DFT results

| Crystal | Space group | Case | expt. | Method | Cell volume per atom [A^3/atom] |
|---|---|---|---|---|---|
| rhombohedral HfTa<sub>4</sub>CN<sub>4</sub> | R3m | - | - | MACE-MPA-0 (machine-learned potential) | 11.2 |
| rhombohedral Co<sub>5</sub>Pt<sub>2</sub>Pd | R3m | spins alternating (11-20) planes | - | GGA-PBEsol | 12.3 |
| SrMoPO2 | P4/mmm | - | - | PET-OMAD-S (machine-learned potential) | 15.3 |
| AuCu2GaS4 | C2 | - | - | GGA-PBEsol | 18.7 |
| tetragonal YNbO4 | I41/a | -2% biaxial strain in the (001) plane | unstrained YNbO4 (C2/c): volume 12.22 Å³/atom (diffraction) | PET-MAD-S 1.6 (machine-learned potential) | 12.1 |
| C10H10AgN2S8 | P-1 | - | - | HSE06+D3(BJ) | 13.0 |
| tetragonal Ti<sub>4</sub>TaGe<sub>5</sub> | P4/mmm | - | - | r²SCAN | 15.9 |
| hexagonal SrHOCl | P6<sub>3</sub>mc | +1.5% biaxial strain in the (11-20) plane | - | r²SCAN | 18.9 |
| rhombohedral V<sub>3</sub>Cr<sub>3</sub>Sb<sub>2</sub> | R32 | - | - | PET-MAD-S 1.6 (machine-learned potential) | 14.0 |
| Li3PSe4 | I-42m | - | - | HSE06 | 22.9 |
| monoclinic Lu<sub>2</sub>Bi<sub>4</sub>O<sub>9</sub> | C2/m | - | - | GGA-PBEsol | 15.0 |
| Y2GaAlN4 | C2/m | +1% uniaxial strain along [010] | - | GGA-PBEsol | 11.6 |
| ScZr2In3 | Cmmm | -1.2% biaxial strain in the (010) plane | - | GGA-PBEsol | 21.0 |
| FeRh2Zn | P4/mmm | - | - | r2SCAN+rVV10 | 13.3 |
| cubic ZnTiF<sub>6</sub> | Fm-3m | at 12 GPa | - | HSE06 | 13.4 |
| Sb2S7 | P-1 | -3% biaxial strain in the (001) plane | - | PET-MAD-S 1.6+D3(BJ) (machine-learned potential) | 24.9 |
| trigonal ordered Cd<sub>0.5</sub>Hg<sub>0.5</sub>Se | P3m1 | - | - | r²SCAN | 29.3 |
| rhombohedral Ru<sub>3</sub>Co<sub>2</sub>Ni<sub>5</sub> | R-3m | - | - | GGA-PBEsol | 11.4 |
| rhombohedral ordered Mg<sub>0.8</sub>Zn<sub>0.2</sub>Te | R-3m | - | - | N12 | 24.9 |
| tetragonal Ta<sub>5</sub>Mn<sub>4</sub>Ir | P4/mmm | - | - | GGA-PBEsol | 14.3 |
| tetragonal CIN | P4/nmm | - | - | r2SCAN+rVV10 | 26.4 |
| orthorhombic MoCu<sub>3</sub>S<sub>4</sub> | Imm2 | - | - | SevenNet-0 (machine-learned potential) | 19.8 |
| tetragonal Zn<sub>4</sub>NiCuGa<sub>2</sub> | P4/mmm | - | - | r²SCAN | 13.9 |
| cubic Ba<sub>2</sub>AlNbO<sub>6</sub> | Fm-3m | +2% biaxial strain in the (111) plane | - | r²SCAN | 13.1 |
| C2H9N4Te4P | Cc | at 2.5 GPa | - | rVV10 | 14.5 |
| monoclinic Ge<sub>5</sub>C<sub>7</sub> | Cm | -2.4% biaxial strain in the (001) plane | - | LDA | 10.3 |
| tetragonal VMoPt<sub>8</sub> | P4/m | - | - | HSE06 | 14.8 |
| orthorhombic Al<sub>3</sub>PAs<sub>2</sub> | Immm | - | - | LDA | 17.0 |
| antiperovskite Ba<sub>3</sub>SnO | - | -1.5% biaxial strain in the (001) plane | unstrained Ba3SnO (Pm-3m): volume 32.34 Å³/atom (diffraction) | r2SCAN+SOC | 32.0 |
| cubic MnFeRhGe | F-43m | -2.4% biaxial strain in the (111) plane | - | PET-OMat-S (machine-learned potential) | 12.5 |
| CaMn2O3 | Immm | - | - | r²SCAN | 11.9 |
| orthorhombic CdTeMoO<sub>6</sub> | P2<sub>1</sub>2<sub>1</sub>2 | - | CdTeMoO6 (P-421m): volume 14.07 Å³/atom (293 K, diffraction) | r2SCAN+rVV10 | 13.8 |